DFT results

crystal	symmetry	system	theory	remark	result	observed
CdMgSe<sub>2</sub>	P6<sub>3</sub>mc, no. 186	bromine substituting for selenium (next to 1 Cd and 3 Mg), 25% Br doping	HSE06	-	calculated maximum gap around the Fermi energy 1.375 eV; calculated E<sub>gap</sub> (HOMO-LUMO) 0.000 eV	-
orthorhombic NiTiSi	-	-	PBE	-	unit-cell parameter a 6.159 Å; lattice parameter b 3.664 Å; c 7.030 Å; crystallographic density D<sub>x</sub> 5.638 g/cm3; mean nearest-neighbour distance 2.401 Å; shortest interatomic distance d<sub>min</sub> 2.308 Å	a = 6.139 Å (powder, Guinier X-ray diffraction, on the paper's own axes)
MoTiC	P3m1, no. 156	neutral carbon vacancy, 27-atom cell, chemical potentials of the pure elements	PBEsol	-	E<sub>form</sub> 2.3 eV	-
Mo<sub>2</sub>TiS<sub>4</sub>(010)	C2/m, no. 12	thickness t = 4.7 Å	PBEsol	-	surface energy per unit area 1.1 J m-2	-
Ti<sub>2</sub>Zr<sub>2</sub>HfN<sub>5</sub>	R-3m, no. 166	carbon substituting for nitrogen (next to 6 Ti), 20% C doping	revTPSS	-	N(E) within ~0.4 eV of E<sub>F</sub> 0.320 states/eV per atom	-
Sb3Al2GaP2As4	Cm	-	PBEsol	-	alloy formation enthalpy from the Cm parent compounds Sb<sub>3</sub>Ga<sub>3</sub>P<sub>2</sub>As<sub>4</sub> and Sb<sub>3</sub>Al<sub>3</sub>P<sub>2</sub>As<sub>4</sub> 2.276 meV per atom	-
Al<sub>3</sub>In<sub>3</sub>AsP<sub>5</sub>	Cm, no. 8	-	r²SCAN+D3(BJ)	-	calculated energy gap 1.9 eV	-
SnSSe	Cm	-	HSE06	doubtful: the k-points may have missed a band edge, or a crossing of bands	calculated direct gap E<sub>g</sub>,dir 1.582 eV	-
Al<sub>2</sub>GaInO<sub>6</sub>	Cm, no. 8	neutral oxygen vacancy (next to 1 Ga), 30-atom cell, chemical potentials of the pure elements	PBE	-	E<sub>form</sub> 3.5 eV	-
SnZrS<sub>2</sub>Se<sub>2</sub>	P3m1, no. 156	arsenic substituting for sulfur (next to 3 Sn), substitution level 1/8	LDA	doubtful: the moment doesn't fit the electron count, so bands are partly filled on this k-mesh	total spin magnetic moment of the cell 0.738 Bohr magnetons; largest on-site spin moment 0.228 Bohr magnetons	-
cubic aluminum nitride	F-43m, no. 216	-	HSE06+D3(BJ)	-	calculated energy gap 4.6 eV	band gap = 5.34 eV (zincblende)
GaCuSTe(11-20)	R3m, no. 160	thickness t = 6.0 Å	PBEsol	-	surface energy per unit area 0.4 J m-2	-